Formula & Space group & Case & Theory & Remark & Result & lab value \\
\hline
BaTeSe₂ & P4mm, tetragonal & - & DFT (r2SCAN) & - & volume 31.9 Å³/atom & - \\
SrSiF & R-3m & - & SOGGA11 & doubtful: it relaxed to a cell whose proportions differ from the given one's by over 8% & bulk modulus 30 GPa & - \\
ordered BaAs₂.₂₅P₀.₇₅ & P1, triclinic & - & DFT (LDA) & - & hole mass (harmonic mean over directions) 0.848 m_e & - \\
PbNi2Sn2O7 & I4/mmm & on the lattice of BaNi2Sn2O7 & DFT (r2SCAN) & - & largest spin moment on one atom 1.691 μB & - \\
rhombohedral BiAlO₃ & R3c, rhombohedral & - & DFT-PBEsol & without LO-TO splitting & highest zone-center phonon 718 cm-1 & - \\
CaMnTe2O8 & C2/m & - & r²SCAN+rVV10 & - & hole mass (harmonic mean over directions) 0.450 m_e; largest spin moment on one atom 2.597 μB & - \\
BeAg₂TiSe₄ & I4̄, tetragonal & - & DFT-PBEsol & - & shear modulus (Hill average) 12.79 GPa; Young's modulus (Hill average) 35.99 GPa; elastic constant C11 78.22 GPa; elastic constant C12 58.96 GPa; elastic constant C13 57.51 GPa & - \\
La₂PBr₂ & C2/m, monoclinic & - & BEEF-vdW & - & density of states within about 0.4 eV of the Fermi level 0.396 states/eV per atom & - \\
CaVB4 & P6/mmm & - & hybrid DFT (HSE06) & - & density of states within about 0.2 eV of the Fermi level 0.347 states/eV per atom; shear modulus (Hill average) 193.0 GPa; Young's modulus (Hill average) 434.7 GPa; elastic constant C11 513.1 GPa; elastic constant C12 69.79 GPa; elastic constant C13 51.64 GPa & - \\
BaRu₂BP & I4mm, tetragonal & - & OFR2 & - & volume 18.4 Å³/atom & - \\
calcium metaniobate & C2/m, monoclinic & - & vdW-DF & - & volume 14.5 Å³/atom & CaNb2O6 (Pbcn): volume 12.41 Å³/atom (diffraction) \\
MgInZr₈Ag₂ & I4/mmm, tetragonal & - & DFT (r2SCAN) & - & density 6.813 g/cm³; mean distance to the nearest neighbour 3.088 Å; lattice constant a 4.536 Å; lattice constant c 25.70 Å; mean distance from the Ag site to its 12 nearest neighbours 3.083 Å & - \\